{"compound": "PtCoSe2", "space_group": "R-3m", "method": "PBE", "lowest optical phonon at the zone centre (negative if imaginary) [cm⁻¹]": 77.05}
{"compound": "manganese cobalt oxide (MnCoO2)", "space_group": "I41/amd, #141", "method": "AM05", "magnetic moment [μB/atom]": 1.72}
{"compound": "mercury sulfide (HgS)", "space_group": "P63mc, #186", "system": "+2.25% biaxial strain in the (0001) plane", "measured": "unstrained HgS (cinnabar, P3121): highest zone-centre phonon = 347.6 cm⁻¹ (powder, Raman spectroscopy)", "method": "WC", "remark": "without LO-TO splitting", "highest zone-center phonon [cm-1]": 284}
{"compound": "Al2NP", "space_group": "P3m1, #156", "system": "at 6 GPa", "method": "HSEsol", "calculated band gap [eV]": 0.18}
{"compound": "CdZnTe2", "space_group": "P-4m2", "system": "-1% biaxial strain in the (001) plane", "method": "PBE", "remark": "without LO-TO splitting", "highest zone-center phonon [cm-1]": 164}
{"compound": "Cd2PbSSe2", "space_group": "I-4m2", "method": "r2SCAN", "remark": "without LO-TO splitting", "highest zone-center phonon [cm-1]": 245}
{"compound": "TaNb2CN2", "space_group": "Immm, #71", "method": "PBE", "formation energy [eV/atom]": -0.88}
{"compound": "MgZn2O3", "space_group": "Imm2", "system": "+2.4% uniaxial strain along [001]", "method": "PBEsol", "remark": "doubtful; without LO-TO splitting", "highest zone-center phonon [cm-1]": 532}
{"compound": "hafnium oxide (HfO2)", "space_group": "I4/m, #87", "measured": "HfO2 (tetragonal, P42/nmc): density = 10010 kg/m³", "method": "PBEsol", "density [g/cm³]": 8.394, "mean distance to the nearest neighbour [Å]": 1.973, "lattice constant a [Å]": 9.170, "lattice constant c [Å]": 3.961, "mean distance from the Hf site to its 4 nearest neighbours [Å]": 2.006}
{"compound": "lead aluminum zirconium oxide (PbAl2ZrO6)", "space_group": "P4/mmm, #123", "method": "PBEsol", "density [g/cm³]": 7.333, "mean distance to the nearest neighbour [Å]": 1.986, "lattice constant a [Å]": 3.690, "lattice constant c [Å]": 7.457, "mean distance from the Pb site to its 12 nearest neighbours [Å]": 2.749}
{"compound": "In2PSb", "space_group": "P3m1, #156", "system": "+0.5% biaxial strain in the (0001) plane", "method": "MACE-MPA-0 (machine-learned potential)", "energy relative to the unstrained cell [meV/atom]": 0.472, "mean in-plane stress, positive in tension [GPa]": 0.483}
{"compound": "As2Sr2CaCu2O8", "space_group": "I4/mmm, #139", "method": "LDA", "formation energy [eV/atom]": -1.97}
{"compound": "InGaNSb", "space_group": "Pmc21, #26", "system": "-1% uniaxial strain along [001]", "method": "MS2", "density of states within about 0.2 eV of the Fermi level [states/eV per atom]": 0.113}
{"compound": "tantalum cobalt gallium germanide (Ta2Co5Ga2Ge3)", "space_group": "Cmcm, #63", "method": "PBE", "magnetic moment [μB/atom]": 0.00}
{"compound": "AlTaO4", "space_group": "Cmc21", "method": "PBEsol", "remark": "doubtful", "electron effective mass [m_e]": 2.17}
{"compound": "YSc4N5", "space_group": "R-3m", "system": "-1% uniaxial strain along [0001]", "method": "PBEsol", "mean transverse strain [%]": 0.201}
{"compound": "PbFe2OS2", "space_group": "Pmmn, #59", "method": "SCAN", "remark": "doubtful: it includes the strain energy of another functional's geometry", "formation energy [eV/atom]": -0.75}
{"compound": "intermetallic TiCrCo4", "space_group": "F-43m, #216", "method": "PBE", "density of states within about 0.2 eV of the Fermi level [states/eV per atom]": 1.470, "spin polarisation near the Fermi level [%]": -7.85, "largest spin moment on one atom [μB]": 2.451}
{"compound": "tungsten phosphide (WP)", "space_group": "I41md, #109", "measured": "WP (Pnma): volume = 14.39 Å³/atom (diffraction)", "method": "MACE-MPA-0 (machine-learned potential)", "volume [Å³/atom]": 14.2}
{"compound": "GeSn5N8", "space_group": "I-4", "method": "PET-MAD-S 1.6 (machine-learned potential)", "bulk modulus [GPa]": 113}
{"compound": "Cd2SSe", "space_group": "P4/mmm, #123", "system": "at 4 GPa", "method": "PET-OMat-S (machine-learned potential)", "volume [Å³/atom]": 21.2}
{"compound": "ScPb2BiO6", "space_group": "Amm2", "method": "r2SCAN", "volume [Å³/atom]": 14.7}
{"compound": "Sc2GeTiO7", "space_group": "Cm, #8", "method": "MACE-MPA-0 (machine-learned potential)", "formation energy [eV/atom]": -3.09}
{"compound": "KLaHfTiO6", "space_group": "Pmm2", "system": "+2.4% biaxial strain in the (100) plane, other dimensions held", "method": "PBEsol", "remark": "doubtful", "hole mass (harmonic mean over directions) [m_e]": 1.855, "energy relative to the unstrained cell [meV/atom]": 14.12}
{"compound": "NiAs-type MnSe", "space_group": "P63/mmc, #194", "system": "+0.5% uniaxial strain along [1-100]", "method": "PET-OMat-S (machine-learned potential)", "remark": "without LO-TO splitting", "highest zone-center phonon [cm-1]": 186}
{"compound": "ScAlTa2O8", "space_group": "P2", "method": "SevenNet-l3i5 (machine-learned potential)", "remark": "without LO-TO splitting", "highest zone-center phonon [cm-1]": 806}
{"compound": "wurtzite InP", "space_group": "P63mc, #186", "measured": "InP (F-43m): longitudinal speed of sound = 4.99 km/s; InP (zinc blende, F-43m): microindentation hardness = 4.22 GPa (20 g load, PMT-3 microhardness tester); InP (zincblende, F-43m): Poisson's ratio = 0.37 (single crystal, 300 K, stress and strain within (111) plane, derived from measured elastic constants, ultrasound velocity), transverse speed of sound = 3.1 km/s (300 K), Debye temperature = 321 K (0 K)", "method": "PET-OMat-S (machine-learned potential)", "elastic constant C44 [GPa]": 26.95, "Poisson's ratio (Hill average)": 0.269, "Vickers hardness (empirical estimate) [GPa]": 4.743, "longitudinal speed of sound in a polycrystal [km/s]": 4.660, "transverse speed of sound in a polycrystal [km/s]": 2.620, "elastic Debye temperature [K]": 291.3}
{"compound": "molybdenum cobalt boride (MoCoB)", "space_group": "Pnma, #62", "measured": "a = 5.741, b = 3.232, c = 6.634 Å (diffraction, on the paper's own axes)", "method": "PBE", "lattice constant a [Å]": 5.739, "lattice constant b [Å]": 3.239, "lattice constant c [Å]": 6.606, "density [g/cm³]": 8.960, "mean distance to the nearest neighbour [Å]": 2.179, "shortest distance from B to its first shell of neighbours [Å]": 2.077}
{"compound": "KAs4O6I", "space_group": "P6/mmm, #191", "system": "+1% biaxial strain in the (0001) plane", "method": "PBE", "strain normal to the (0001) plane [%]": -0.647}
{"compound": "rutile-type SiO2", "measured": "formation enthalpy = -3.0207 eV/atom (stishovite, 298 K)", "method": "WC", "formation energy [eV/atom]": -2.83}
{"compound": "wurtzite GaSb", "method": "PBE", "lowest optical phonon at the zone centre (negative if imaginary) [cm⁻¹]": 39.09}
{"compound": "indium aluminum oxide (InAlO3)", "space_group": "R-3c, #167", "method": "r2SCAN", "lattice constant a [Å]": 5.172, "lattice constant c [Å]": 12.84, "density [g/cm³]": 6.357, "mean distance to the nearest neighbour [Å]": 1.940}